In2 Pd1 (space group Fm3̄m) | r²SCAN (remark: doubtful) | D(E) averaged from about 0.4 eV below to about 0.4 eV above E_F: 0.321 states/eV per atom
AuNiAgIn (space group F222) | HSE | D(E) averaged from about 0.4 eV below to about 0.4 eV above E_F: 0.335 states/eV per atom | max. Γ phonon freq. (computed cell): 186.0 1/cm | alloy formation enthalpy from the I4̄m2 parent compounds AuAg₂In and AuNi₂In: 56.79 meV atom⁻¹
Se4 Te4 V1 W3 (space group Pmm2) | r2SCAN+rVV10 | D(E) averaged from about 0.4 eV below to about 0.4 eV above E_F: 0.272 states/eV per atom
Nb1 Ru1 Ta1 (space group Fmm2) | OFR2 | D(E) averaged from about 0.4 eV below to about 0.4 eV above E_F: 0.850 states/eV per atom | alloy formation enthalpy from the I4/mmm parent compounds Ta₂Ru and Nb₂Ru: -2.441 meV atom⁻¹
ordered Hf₀.₅Zr₁.₅Sb (space group P1) | optB88-vdW | D(E) averaged from about 0.4 eV below to about 0.4 eV above E_F: 0.703 states/eV per atom
ordered GeTe₁.₇₅Se₀.₂₅ (space group P3m1) | DFT-LDA | D(E) averaged from about 0.4 eV below to about 0.4 eV above E_F: 0.555 states/eV per atom | max. Γ phonon freq. (computed cell): 175.5 1/cm
Bi1 In4 Ni4 Sb3 (space group P4̄3m) | DFT-LDA | D(E) averaged from about 0.4 eV below to about 0.4 eV above E_F: 0.443 states/eV per atom
Y6In2GaP3 (space group C2/m), -0.5% biaxial strain in the (010) plane | GGA-PBEsol | D(E) averaged from about 0.4 eV below to about 0.4 eV above E_F: 0.493 states/eV per atom | strain energy per atom: 0.463 meV atom⁻¹ | mean in-plane normal stress in the tension-positive convention: -0.651 GPa
L12 Ni3Sn (space group Pm-3m) | DFT-LDA | D(E) averaged from about 0.4 eV below to about 0.4 eV above E_F: 0.784 states/eV per atom
Nb2 Ti6 V1 Zn3 (space group Cmmm) | vdW-DF-cx | D(E) averaged from about 0.4 eV below to about 0.4 eV above E_F: 1.272 states/eV per atom
CuAl5 (space group C2/m) | r²SCAN | D(E) averaged from about 0.4 eV below to about 0.4 eV above E_F: 0.370 states/eV per atom | max. Γ phonon freq. (computed cell): 349.7 1/cm
ordered Ta₀.₅Nb₀.₅PtPd₄ (space group C2/m), +1.5% uniaxial strain along [100] | vdW-DF-cx | D(E) averaged from about 0.4 eV below to about 0.4 eV above E_F: 0.640 states/eV per atom
CrMo2Ru6Si3 (space group Immm) | GGA-PBEsol | D(E) averaged from about 0.4 eV below to about 0.4 eV above E_F: 0.889 states/eV per atom | spin polarization P close to the Fermi level: 15.23 % | largest atomic spin magnetic moment: 2.111 Bohr magnetons
C1 Co6 In2 N1 (space group Fm3̄m) | PBEsol+SOC | D(E) averaged from about 0.4 eV below to about 0.4 eV above E_F: 0.902 states/eV per atom | largest atomic spin magnetic moment: 0.762 Bohr magnetons | largest magnitude of the atomic orbital moment μ_L: 0.040 Bohr magnetons
Al1 In2 N2 P1 (space group P3m1) | HSE | D(E) averaged from about 0.4 eV below to about 0.4 eV above E_F: 0.035 states/eV per atom
Co1 Fe3 N2 Ni2 Zn2 (space group Fmmm) | r2SCAN+rVV10 | D(E) averaged from about 0.4 eV below to about 0.4 eV above E_F: 0.445 states/eV per atom | spin polarization P close to the Fermi level: -51.38 % | largest atomic spin magnetic moment: 2.423 Bohr magnetons
Rh1 Si2 (space group I4/mcm) | DFT-LDA | D(E) averaged from about 0.4 eV below to about 0.4 eV above E_F: 0.314 states/eV per atom
Al2 C4 Mo5 Ti1 (space group P3m1) | r²SCAN | D(E) averaged from about 0.4 eV below to about 0.4 eV above E_F: 0.632 states/eV per atom
ordered Ta₀.₅Nb₀.₅Co₃Al₂ (space group I4/mmm), -0.75% biaxial strain in the (001) plane | HSEsol | D(E) averaged from about 0.4 eV below to about 0.4 eV above E_F: 0.322 states/eV per atom | strain energy per atom: 1.883 meV atom⁻¹ | mean in-plane normal stress in the tension-positive convention: -3.433 GPa
C4 Hf2 Ta1 V3 (space group C2) | MS-B86bl | D(E) averaged from about 0.4 eV below to about 0.4 eV above E_F: 0.360 states/eV per atom | alloy formation enthalpy from the Immm parent compounds HfV₂C₂ and HfTa₂C₂: 19.43 meV atom⁻¹
C1 N5 Ta5 V1 (space group P3m1) | rev-vdW-DF2 | D(E) averaged from about 0.4 eV below to about 0.4 eV above E_F: 0.295 states/eV per atom
ordered Cd₀.₅Hg₀.₅Se (space group P4/mmm) | PBEsol+D3(BJ) | D(E) averaged from about 0.4 eV below to about 0.4 eV above E_F: 0.307 states/eV per atom | max. Γ phonon freq. (computed cell): 180.6 1/cm
Nb1 O7 Si2 Zr1 (space group C2), on the lattice of ZrVSi2O7 | r²SCAN (remark: doubtful: a missing or small moment may come from starting with too little spin, or none) | D(E) averaged from about 0.4 eV below to about 0.4 eV above E_F: 0.308 states/eV per atom
Hf5 Mo1 (space group Cmmm) | r2SCAN+D3(BJ)-ATM | D(E) averaged from about 0.4 eV below to about 0.4 eV above E_F: 0.968 states/eV per atom
Se2 Te4 Zr3 (space group Cm) | DFT-LDA | D(E) averaged from about 0.4 eV below to about 0.4 eV above E_F: 0.298 states/eV per atom
As1 Bi1 Hg1 Sn1 (space group I2₁2₁2₁) | HSE | D(E) averaged from about 0.4 eV below to about 0.4 eV above E_F: 0.116 states/eV per atom
Nb1 Rh1 Sb1 (space group F4̄3m) | GGA-PBEsol | D(E) averaged from about 0.4 eV below to about 0.4 eV above E_F: 1.089 states/eV per atom | spin polarization P close to the Fermi level: 20.09 % | largest atomic spin magnetic moment: 0.475 Bohr magnetons
B2 ScRu | r²SCAN | D(E) averaged from about 0.4 eV below to about 0.4 eV above E_F: 0.877 states/eV per atom | G_H: 58.47 GPa | polycrystalline Young's modulus (Hill): 155.5 GPa | C11: 264.6 GPa | C12: 95.64 GPa | C44: 45.53 GPa; vs measured: Young's modulus = 155 GPa (B2)
S6 Sn3 Te2 Ti1 (space group P3m1), -4.5% uniaxial strain along [11-20] | vdW-DF-cx | D(E) averaged from about 0.4 eV below to about 0.4 eV above E_F: 0.314 states/eV per atom
Fe1 Sn2 (space group P4/mmm) | r²SCAN | D(E) averaged from about 0.4 eV below to about 0.4 eV above E_F: 0.312 states/eV per atom | spin polarization P close to the Fermi level: 11.59 % | max. Γ phonon freq. (computed cell): 199.3 1/cm | largest atomic spin magnetic moment: 2.351 Bohr magnetons; vs measured: Fe1 Sn2 (I4/mcm): ordered moment = 1.7 μB (for Fe, at 5 K)
La1 Rh2 Zn3 (space group P6/mmm) | SG4 | D(E) averaged from about 0.4 eV below to about 0.4 eV above E_F: 0.574 states/eV per atom
Cd1 Cu2 S1 Se1 Sn1 Te2 (space group Cm) | DFT-LDA | D(E) averaged from about 0.4 eV below to about 0.4 eV above E_F: 0.143 states/eV per atom | max. Γ phonon freq. (computed cell): 292.4 1/cm